Simulation summary

When Ca2BN2F (Pnma) is measured, the volume is 13.91 Å³/atom (diffraction). At the PET-MAD-S 1.6 (machine-learned potential) level, Ca₂BN₂F (space group Pnma) shows an average volume per atom of 13.9 Å³ per atom.

According to r2SCAN meta-GGA, Ti₄Co₃Pd(112̄0) (space group R3̄m) (t_film = 10.6 Å) (remark: doubtful) has a net magnetization of 0.16 μ_B/atom.

At the r2SCAN meta-GGA level, the (010) surface of VCr2 (space group Cmcm) (18.2 Å film) shows a N(E) within ~0.2 eV of EF of 0.655 states/eV per atom.

At the MN15 level, La4MnOSe6 (space group P63mc) shows a calculated largest spacing between adjacent energy levels near the Fermi level of 4.030 eV, a calculated energy gap between occupied and unoccupied states of 4.030 eV and a largest atomic spin magnetic moment of 4.468 Bohr magnetons.

According to SevenNet-l3i5 (machine-learned potential), Zr₈N₃O₂ (space group C2/m) has a VRH shear modulus G of 69.29 GPa, a polycrystalline Young's modulus (Hill) of 184.9 GPa, a Poisson's ratio (Hill) of 0.334, a longitudinal sound velocity vl (polycrystalline) of 6.302 km s⁻¹, a transverse sound velocity vt of the polycrystalline aggregate of 3.146 km s⁻¹ and an elastic-constant Debye temperature TD of 429.3 K.

According to r2SCAN meta-GGA, CaZrGe₂O₇ (space group C2) (remark: doubtful) has a harmonic mean of the directional hole effective masses of 2.139 m0.

At the HSE06 hybrid DFT level, TaPd₅Al₄(110) (space group P4/mmm) (t_film = 4.2 Å) shows a calculated VBM–CBM gap of 0.00 eV.

At the SevenNet-0 (machine-learned potential) level, Ti₆CuTeSe (space group P6̄) shows a bulk modulus B of 110 GPa.

At the HSE06 hybrid DFT level, a neutral aluminum vacancy (V_Al) in ZrRuIrAl (space group F4̄3m) (32 atoms per supercell, pure elements as reference) (remark: doubtful: it includes the strain energy of another functional's geometry) shows a formation energy of 5.88 eV.

At the HSE06 hybrid DFT level, a neutral oxygen vacancy (V_O) (next to 3 Fe and 1 Mn) in CuMnFe₄O₈ (space group F4̄3m) (supercell size: 28 atoms) shows a M_tot per cell of 50 Bohr magnetons and a largest atomic spin magnetic moment of 4.278 Bohr magnetons.

At the DFT-LDA level, TiV₃ (space group Cmcm) (remark: doubtful: it includes the strain energy of another functional's geometry) shows an E_form of 0.08 eV/atom.

According to MS0, Ti₃GaCN (space group P3̄m1) has a N(E) within ~0.4 eV of EF of 0.387 states/eV per atom.